First-principles data

AgCd (Pm-3m) | r2SCAN+D3(BJ) | density of states within about 0.2 eV of the Fermi level: 0.241 states/eV per atom | mean Fermi velocity: 16.12 10⁵ m/s
CaO4Pt3 (Pm-3n), Vac_O^×, supercell size: 32 atoms | PBE | mean outward shift of the defect site's first shell of neighbours: -0.261 Å | largest shift of a host atom: 0.261 Å
C4GeSi5 (Cm) | PET-OMAD-S (machine-learned potential) | volume: 12.4 Å³/atom
InGaAlN3 (Cm), neutral N vacancy (next to 1 Ga and 3 In), 36-atom cell, from the pure elements | LDA (remark: doubtful: it includes the strain energy of another functional's geometry) | formation energy: 2.32 eV
AsIn3P2 (I-4m2) | PBEsol | lowest optical phonon at the zone centre (negative if imaginary): 53.26 cm⁻¹
Al6Ga2N7Si (Fmm2), near configuration | MACE-MPA-0 (machine-learned potential) | interaction energy of the pair (negative for attraction): -1.981 eV
hexagonal CdTe | PBEsol | calculated smallest direct gap: 0.541 eV; vs measured: CdTe (P63mc): band gap = 1.47 eV (film, UV-Vis absorption)
GeO8Si3 (C2), Vac_Si^× (site 2 of 2), 24-atom supercell, referenced to the pure elements | PET-OMat-S (machine-learned potential) | formation energy: 15.27 eV